Relaxed structures from a DFT study of interstitial Ta in TiO2 (P42/mnm)

They can include metastable forms and reference structures, such as a clean host or a free molecule. Learned potentials proposed many of the starting structures, and made any amorphous part.

A periodic cell (O52TaTi26, charge +1), relaxed in HSE06 with forces of up to 0.22 eV/Å left:
79
Lattice="9.1927 0 -2.9531 0 4.5963 -8.8593 4.5963 9.1927 0" pbc="T T T"
Ti 6.879 7.023 -10.378
O 8.297 10.007 -10.358
O 10.218 12.892 -10.421
O 8.193 5.503 -10.256
O 10.114 8.388 -10.318
Ti 11.536 11.376 -10.296
Ti 5.085 4.497 -8.885
Ta 2.307 4.604 -8.861
O 6.01 6.048 -8.861
O 1.144 6.204 -8.86
O 3.257 7.777 -8.861
O 7.807 7.807 -8.867
Ti 4.608 9.198 -8.862
Ti 9.191 9.175 -8.874
O 5.961 10.618 -8.863
O 8.072 12.193 -8.864
O 12.435 12.361 -8.88
Ti 9.276 4.677 -8.787
O 10.605 6.037 -8.842
O 10.615 10.621 -8.839
O 0.99 3.881 -7.51
O 3.627 5.327 -7.515
O 8.31 5.509 -7.414
Ti 2.31 7.017 -7.365
O 5.533 8.331 -7.386
O 10.131 8.306 -7.377
O 3.716 10.055 -7.372
Ti 6.911 11.372 -7.364
Ti 11.624 11.474 -7.382
O 5.628 3.722 -7.325
Ti 6.966 6.945 -7.334
O 8.313 9.999 -7.347
O 12.927 10.08 -7.342
O 5.972 6.035 -5.951
O 3.216 3.18 -5.909
O 7.818 3.189 -5.892
Ti 4.562 4.566 -5.891
Ti 9.16 4.578 -5.868
O 10.602 6.028 -5.913
O 7.808 7.772 -5.904
Ti 4.678 9.152 -5.905
Ti 9.248 9.22 -5.95
O 10.592 10.61 -5.926
O 3.261 7.818 -5.831
O 5.983 10.573 -5.828
O 5.484 3.719 -4.476
O 10.096 3.8 -4.47
O 3.706 5.494 -4.475
Ti 11.443 6.856 -4.483
O 12.783 10.077 -4.493
Ti 2.31 2.305 -4.434
Ti 6.784 2.323 -4.433
O 0.898 3.723 -4.443
O 8.28 5.493 -4.441
Ti 6.867 6.844 -4.437
Ti 2.351 6.955 -4.424
O 5.513 8.305 -4.39
O 10.1 8.29 -4.402
O 8.32 10.075 -4.421
O 1.406 1.427 -2.955
O 3.235 3.225 -3.035
O 7.794 3.178 -2.979
Ti 4.537 4.645 -2.959
O 5.956 5.98 -3.034
O 7.805 7.763 -2.976
O 12.401 7.752 -2.956
Ti 9.135 9.125 -3.028
Ti 4.658 9.235 -2.975
Ti 8.732 0.111 -2.933
O 5.976 1.439 -2.938
Ti 9.223 4.627 -2.943
O 10.603 5.993 -2.95
O 3.245 7.764 -2.913
Ti 2.305 2.426 -1.5
O 5.502 3.744 -1.492
O 3.685 5.469 -1.478
Ti 6.907 6.781 -1.501
O 3.63 0.725 -1.353
O 5.591 8.471 -1.352

A periodic cell (O52TaTi26, charge +1), relaxed in DD-RSH-CAM with forces of up to 0.56 eV/Å left:
79
Lattice="9.1927 0 -2.9531 0 4.5963 -8.8593 4.5963 9.1927 0" pbc="T T T"
Ti 6.881 7.037 -10.392
O 8.308 10.001 -10.351
O 10.202 12.888 -10.411
O 8.209 5.507 -10.265
O 10.102 8.393 -10.327
Ti 11.529 11.36 -10.284
Ti 5.106 4.529 -8.89
Ta 2.321 4.598 -8.862
O 6.027 6.055 -8.87
O 1.198 6.175 -8.857
O 3.274 7.795 -8.86
O 7.804 7.809 -8.87
Ti 4.609 9.198 -8.862
Ti 9.192 9.17 -8.882
O 5.943 10.601 -8.864
O 8.022 12.216 -8.867
O 12.415 12.363 -8.879
Ti 9.287 4.72 -8.779
O 10.612 6.044 -8.83
O 10.624 10.611 -8.834
O 0.991 3.905 -7.533
O 3.631 5.311 -7.532
O 8.314 5.52 -7.412
Ti 2.33 7.056 -7.351
O 5.528 8.333 -7.378
O 10.131 8.3 -7.37
O 8.344 9.986 -7.351
O 3.718 10.057 -7.364
Ti 6.905 11.33 -7.359
Ti 11.624 11.484 -7.386
O 5.612 3.719 -7.339
Ti 6.965 6.964 -7.331
O 12.93 10.089 -7.33
O 5.977 6.037 -5.965
O 3.211 3.173 -5.906
O 7.808 3.192 -5.898
Ti 4.554 4.536 -5.888
Ti 9.155 4.579 -5.871
O 10.608 6.021 -5.908
O 7.801 7.777 -5.91
Ti 4.685 9.159 -5.891
Ti 9.254 9.219 -5.945
O 10.601 10.607 -5.92
O 3.268 7.837 -5.789
O 5.979 10.557 -5.794
O 0.888 3.732 -4.453
O 5.48 3.711 -4.488
O 10.067 3.812 -4.466
O 3.712 5.489 -4.491
Ti 11.443 6.835 -4.488
O 12.797 10.081 -4.48
Ti 2.311 2.305 -4.432
Ti 6.784 2.315 -4.43
O 8.278 5.5 -4.447
Ti 6.857 6.829 -4.449
Ti 2.361 6.971 -4.413
O 5.506 8.31 -4.373
O 10.096 8.279 -4.404
O 8.329 10.067 -4.412
O 3.24 3.244 -3.07
O 5.949 5.963 -3.074
O 1.41 1.434 -2.958
O 7.786 3.187 -2.983
Ti 4.533 4.64 -2.973
O 7.799 7.755 -2.988
Ti 9.122 9.081 -3.038
Ti 4.665 9.264 -2.976
Ti 8.701 0.079 -2.93
O 5.994 1.436 -2.94
Ti 9.22 4.63 -2.937
O 10.606 5.99 -2.948
O 12.382 7.743 -2.948
O 3.241 7.763 -2.899
Ti 2.315 2.47 -1.507
O 5.5 3.744 -1.5
O 3.69 5.467 -1.486
Ti 6.889 6.744 -1.512
O 3.631 0.706 -1.334
O 5.589 8.492 -1.328

A periodic cell (O52TaTi26, charge +3), relaxed in DD-RSH-CAM with forces of up to 0.15 eV/Å left:
79
Lattice="9.1927 0 -2.9531 0 4.5963 -8.8593 4.5963 9.1927 0" pbc="T T T"
Ti 6.865 4.61 -10.391
O 8.462 5.613 -10.327
Ti 6.952 7.119 -10.344
O 10.01 8.314 -10.335
O 8.239 10.092 -10.332
Ti 11.422 11.223 -10.323
O 9.866 12.785 -10.341
O 6.017 5.841 -8.961
O 12.219 12.522 -8.966
Ti 0.203 4.588 -8.9
O 1.432 6.003 -8.866
O 3.125 7.827 -8.851
Ti 4.576 9.168 -8.854
O 7.672 12.395 -8.851
Ta 4.351 4.665 -8.792
Ti 9.382 4.658 -8.824
O 10.608 6.034 -8.828
Ti 9.127 9.193 -8.826
O 5.957 10.585 -8.842
O 10.573 10.567 -8.816
O 7.748 7.854 -8.741
O 0.879 3.695 -7.369
O 5.401 3.696 -7.375
O 8.296 5.506 -7.391
Ti 2.232 7.054 -7.365
O 5.421 8.268 -7.388
O 10.039 8.318 -7.37
O 3.675 10.077 -7.365
O 8.276 10.115 -7.37
O 12.883 10.143 -7.397
Ti 11.458 11.575 -7.376
O 3.629 5.557 -7.317
Ti 6.922 6.915 -7.32
Ti 6.866 11.419 -7.333
O 3.126 3.2 -5.895
O 7.73 3.216 -5.908
Ti 9.086 4.649 -5.909
O 5.961 5.974 -5.896
O 10.58 6.048 -5.884
O 3.132 7.842 -5.894
O 7.71 7.781 -5.915
O 12.33 7.835 -5.889
Ti 4.59 9.173 -5.894
Ti 9.254 9.215 -5.93
O 5.963 10.591 -5.897
O 10.581 10.609 -5.93
Ti 4.592 4.539 -5.784
Ti 6.76 6.896 -4.45
O 8.237 10.108 -4.453
O 8.309 0.92 -4.421
Ti 6.894 2.225 -4.409
Ti 2.249 2.321 -4.425
O 0.856 3.713 -4.414
O 5.399 3.671 -4.394
O 10.025 3.734 -4.436
O 3.672 5.52 -4.418
O 8.268 5.531 -4.445
Ti 2.323 6.918 -4.391
Ti 11.432 6.923 -4.445
O 5.42 8.3 -4.425
O 9.987 8.308 -4.427
O 7.742 3.274 -3.081
O 1.363 1.427 -2.95
O 3.115 3.228 -2.951
Ti 9.087 4.643 -2.985
O 5.946 5.991 -2.956
O 10.561 5.982 -2.981
O 7.673 7.787 -2.965
Ti 8.918 9.149 -3.047
Ti 4.518 9.279 -2.975
O 6.065 1.268 -2.909
Ti 4.488 4.613 -2.894
O 12.259 7.934 -2.855
O 3.634 0.939 -1.515
Ti 2.172 2.415 -1.501
O 5.388 3.76 -1.472
Ti 6.791 6.799 -1.482
O 5.452 8.289 -1.497
O 3.653 5.549 -1.449
